Calculated properties

ordered In<sub>0.5</sub>Ga<sub>0.5</sub>S<sub>0.5</sub>Se<sub>0.5</sub> in P-6m2, -0.75% biaxial strain in the (0001) plane
functional: PBE+D3(BJ)
elastic strain energy: 0.869 meV atom⁻¹
⟨σ<sub>∥</sub>⟩ (tension positive): -0.741 GPa

LuCrO3 in Pnma, at 9 GPa
functional: PBE0
remark: not the ground state
net spin moment: 0.60 μ_B/atom

BaS2 in I4/mmm
functional: r2SCAN meta-GGA
lowest optical phonon frequency at Γ (imaginary shown as negative): 65.44 cm-1

ordered InP<sub>0.25</sub>As<sub>0.75</sub> in Cmm2, +2.4% biaxial strain in the (100) plane
functional: DFT (PBE)
lowest optical phonon frequency at Γ (imaginary shown as negative): 50.34 cm-1

LaNaS<sub>2</sub> in R-3m
functional: LDA (VWN)
computed bandgap energy: 2.42 eV

ReTi<sub>2</sub>WS<sub>8</sub> in Pmm2
functional: MACE-MPA-0 (machine-learned potential)
remark: doubtful: it includes the strain energy of another functional's geometry
ΔE<sub>f</sub>: -0.87 eV/atom

ReWSe<sub>4</sub> in P-6m2
functional: r2SCAN meta-GGA
density of states N(E) averaged over approximately E<sub>F</sub> ± 0.2 eV: 0.558 states/eV per atom

CdFeCs<sub>2</sub>Ge<sub>6</sub>N<sub>6</sub> in Fm-3m
functional: MACE-MPA-0 (machine-learned potential)
ΔE<sub>f</sub>: 0.65 eV/atom

Ge<sub>3</sub>Sc<sub>2</sub>Se<sub>3</sub>Te<sub>3</sub> in C2/m, +1.6% uniaxial strain along [001]
functional: DFT (PBE)
computed lowest direct band-gap energy E<sub>dir</sub>: 0.596 eV

gamma-FeTiH<sub>2</sub> in Cmmm, -1.6% biaxial strain in the (001) plane
functional: CHGNet 0.3.0 (machine-learned potential)
elastic strain energy: 2.902 meV atom⁻¹
⟨σ<sub>∥</sub>⟩ (tension positive): -3.732 GPa

Ni<sub>3</sub>RuSiGe<sub>3</sub> in Pm
functional: r2SCAN meta-GGA
volume: 13.3 Å³ per atom

TiVO4 in P-421m
functional: PBE+U
computed bandgap energy: 1.29 eV

Y3Sc2AlN6 in Cm, +1.6% biaxial strain in the (100) plane, other dimensions held
functional: DFT (PBEsol)
remark: doubtful: the gap is so narrow that the bands may be inverted
conduction-band effective mass: 0.20 m0

WSeTe, freestanding sheet
functional: HSE06 hybrid DFT
computed lowest direct band-gap energy E<sub>dir</sub>: 2.020 eV

CuAuO2 in R-3m, at 4 GPa
functional: r2SCAN meta-GGA
volume: 11.5 Å³ per atom

SnPtCuPd in F-43m, at 5 GPa
functional: DFT (PBEsol)
lattice constant a: 6.203 Å
density: 13.46 g cm⁻³
mean nearest-neighbour distance: 2.686 Å
average Pt-site bond length (8 nearest neighbors): 2.686 Å

PdNi3Sn4 in Pm
functional: DFT (PBEsol)
density of states N(E) averaged over approximately E<sub>F</sub> ± 0.2 eV: 0.285 states/eV per atom

AlIn<sub>4</sub>N<sub>4</sub>As in Imm2
functional: rev-vdW-DF2
density of states N(E) averaged over approximately E<sub>F</sub> ± 0.2 eV: 0.152 states/eV per atom

GePb<sub>3</sub>C<sub>3</sub>Sn in Pmm2, -1.5% uniaxial strain along [100]
functional: MACE-MPA-0 (machine-learned potential)
elastic strain energy: 1.280 meV atom⁻¹
uniaxial stress (tension positive): -1.311 GPa

ordered Cs<sub>0.25</sub>K<sub>0.75</sub>Cl in R-3m, -0.8% uniaxial strain along [11-20]
functional: DFT (PBE)
cell length c: 45.75 Å
density: 2.320 g cm⁻³
mean nearest-neighbour distance: 3.242 Å
shortest bond length from Cl to its first coordination sphere: 3.211 Å
longest center-to-vertex distance in the Cl coordination polyhedron: 3.462 Å
strain averaged over the two transverse directions: 0.245 %

Fe<sub>2</sub>BiTiO<sub>6</sub> in R3, -2.4% uniaxial strain along [0001], other dimensions held
functional: DFT (PBEsol)
mean nearest-neighbour distance: 1.979 Å
shortest bond length from Fe to its first coordination sphere: 1.946 Å
longest center-to-vertex distance in the Fe coordination polyhedron: 2.124 Å

NbTl<sub>3</sub>Se<sub>4</sub> in I-43m
functional: DFT (PBE)
computed bandgap energy: 2.11 eV

In<sub>7</sub>Au<sub>4</sub>Sb in Amm2, +1.5% uniaxial strain along [010]
functional: DFT (PBEsol)
volume: 23.8 Å³ per atom

In<sub>3</sub>PAsSb in Cm
functional: MS2
remark: doubtful: the gap is so narrow that the bands may be crossed or inverted
computed lowest direct band-gap energy E<sub>dir</sub>: 0.018 eV

FeVSb in F-43m
functional: DFT (PBE)
volume: 16.2 Å³ per atom

PtLa<sub>2</sub>Si<sub>6</sub> in Amm2, -1.6% biaxial strain in the (001) plane
functional: DFT (PBEsol)
computed bandgap energy: 0.00 eV

CdIn2S4 in Fmm2
functional: PET-OMat-S (machine-learned potential)
energy relative to the I-4 ordering: 3.552 meV atom⁻¹

ZrSn3S8, sheet
functional: DFT-LDA
EA: 6.18 eV

Al<sub>2</sub>Cu<sub>2</sub>Pt in R3m
functional: SevenNet-l3i5 (machine-learned potential)
elastic tensor component C<sub>44</sub>: 48.76 GPa
ν (Hill average): 0.354
polycrystalline longitudinal elastic wave velocity v<sub>l</sub>: 4.911 km/s
polycrystalline transverse sound velocity: 2.336 km/s
θ<sub>D</sub>^el: 324.0 K

Al<sub>2</sub>GaNP<sub>2</sub> in I-4m2
functional: HSE06 hybrid DFT
computed bandgap energy: 1.14 eV

AlN, on the lattice of WN
functional: DFT (PBE)
remark: without LO-TO splitting
top zone-centre optical mode: 881 cm-1
expt.: AlN (F-43m): highest zone-centre phonon 646 cm⁻¹ (film, infrared spectroscopic ellipsometry)

HAsTe<sub>3</sub> in R-3, at 0.5 GPa
functional: DFT-LDA
density of states N(E) averaged over approximately E<sub>F</sub> ± 0.2 eV: 0.458 states/eV per atom